Simulation summary

Formula & Symmetry & Case & Method & Remark & Calculated band-gap energy [eV] & observed \\
\hline
tetragonal SnV$_{2}$ & I4/mmm, no. 139 & (100) slab, 4.8 Å slab & mBEEF & - & 0.0 & - \\
MgZr & P4/nmm & (110) surface, 10.8 Å film & r2SCAN+SOC & - & 0.0 & - \\
Rb$_{3}$KC$_{4}$O$_{4}$ & Amm2, orthorhombic & - & HSE & - & 3.4 & - \\
K2OsO2Cl4 & I4/mmm & - & HSE & doubtful: the cells may differ in a second way, such as a distortion that only some of them made, so their differences needn't come from the stated change & 3.5 & - \\
tetragonal PbLi$_{2}$GeSe$_{4}$ & I$\bar{4}$2m, no. 121 & - & GW (G₀W₀@r2SCAN) & - & 2.2 & - \\
Al$_{3}$V$_{2}$ & - & (100) surface slab, t$_{film}$ ≈ 9 Å, surface ∥ parent {310}_cubic, outermost Al → Ga & HSE & - & 0.0 & - \\
orthorhombic HgAg$_{2}$Yb$_{3}$Ge$_{3}$ & Amm2, no. 38 & - & HSE12 & - & 0.0 & - \\
orthorhombic InSc$_{2}$F$_{7}$ & Cmmm, no. 65 & - & N12 & - & 3.2 & - \\
monoclinic Y$_{6}$As$_{4}$PBi & C2/m, no. 12 & - & r²SCAN & - & 0.0 & - \\
triclinic Pb$_{4}$STe$_{3}$ & P$\bar{1}$, no. 2 & - & DFT-LDA & - & 0.6 & - \\
Hg5Se2Te3 & I-4m2 & (100) surface, 4.5 Å film & HSE & - & 1.8 & - \\
orthorhombic Rh$_{3}$MnSc$_{2}$ & Cmmm, no. 65 & - & HSE & - & 0.0 & - \\
orthorhombic NiScP & Pnma, no. 62 & (001) slab, 10.5 Å slab & HSE & - & 0.0 & - \\
rhombohedral NiTe & R3m, no. 160 & - & HSE12s+SOC & - & 0.0 & - \\
(11-20) CeAl$_{2}$Ge$_{2}$ surface & P-3m1, #164 & 8.5-Å-thick slab & optB86b-vdW+SOC & - & 0.0 & - \\
orthorhombic Ga$_{2}$InAuLa & Imm2, no. 44 & - & GGA-PBEsol & - & 0.0 & - \\
LiTaIrAl & F-43m & (110) surface, 6.5 Å film & EV93 & - & 0.0 & - \\
MnSc$_{6}$As$_{2}$ & - & (10$\bar{1}$0) surface slab, ~12 Å thick, indexed on the ordered crystal's axes, outermost Sc replaced by La & HSE03 & - & 0.0 & - \\
AuPtCa$_{4}$ & - & (101) surface slab, ~12 Å slab cut parallel to the {111} planes of the cubic parent structure & HSEsol+SOC & - & 0.0 & - \\
monoclinic Au$_{2}$TiHf & C2/m, no. 12 & - & HISS & - & 0.0 & - \\
tetragonal RuIr$_{5}$Ta$_{2}$Si$_{4}$ & I4/mmm, no. 139 & - & rev-vdW-DF2 & - & 0.0 & - \\
rhombohedral LaBaTe$_{2}$ & R$\bar{3}$m, no. 166 & (11$\bar{2}$0) slab, 9.3 Å slab & HSE & - & 0.0 & - \\
orthorhombic Ga$_{5}$P$_{3}$As$_{2}$ & Imm2, no. 44 & (100) slab, 5.9 Å slab & HSE & - & 1.0 & bulk GaAs0.4P0.6 (alloy, F-43m): band gap 2.1 eV (300 K) \\
AlCa$_{2}$F$_{8}$ & - & (100) surface slab, thickness ≈ 13 Å, indices referred to the ordered cell & HSE & - & 0.0 & - \\
monoclinic Bi$_{2}$SnAs$_{2}$S$_{7}$ & Cm, no. 8 & - & HSE & - & 0.3 & - \\
monoclinic CoTa$_{2}$Si$_{2}$ & C2/m, no. 12 & (100) slab, 8.4 Å slab & GGA-PBEsol & - & 0.0 & - \\
hexagonal Sc$_{2}$TeS & P6$_{3}$/mmc, no. 194 & - & v2-sregTM & - & 0.0 & - \\
tetragonal ZnPt$_{2}$LaSi & P4/nmm, no. 129 & (100) slab, 4.2 Å slab & HSE & - & 0.0 & - \\
Hf2AlC MAX phase & P63/mmc & (10-10) surface, 5.6 Å film & GGA-PBEsol & - & 0.0 & - \\
hexagonal CuKTe & P$\bar{6}$m2, no. 187 & (11$\bar{2}$0) slab, 11.0 Å slab & HSE & - & 2.1 & - \\
tetragonal Sc$_{2}$Ge & P4/nmm, no. 129 & (001) slab, 14.8 Å slab & HSE03 & - & 0.0 & - \\
hexagonal Bi$_{2}$In$_{6}$Co & P$\bar{6}$2m, no. 189 & (10$\bar{1}$0) slab, 13.8 Å slab & GGA-PBEsol & - & 0.0 & - \\